Task: estimate the hybrid DFT (HSE06) result for Se replacing Zn in chalcopyrite-type zinc germanium phosphide (1 in 8).
Answer: theoretical widest DOS gap near the Fermi level EF 1.450 eV and theoretical energy separation between the highest filled and lowest empty states 1.450 eV
When undoped ZnGeP2 (I-42d) is measured, the band gap is 2.0 eV (single crystal, absorption edge and electroreflectance).

Q: What does HSEsol give for Na replacing Ba (10-fold site) in tribarium silicate (Ba3SiO5) (I4/mcm) (1 in 12) (remark: doubtful: the run may have ended in a false, metastable or unconverged electronic or spin state)?
A: The theoretical widest DOS gap near the Fermi level EF is 4.657 eV, the theoretical energy separation between the highest filled and lowest empty states is 0.000 eV and the maximum local spin moment is 0.269 μ_B.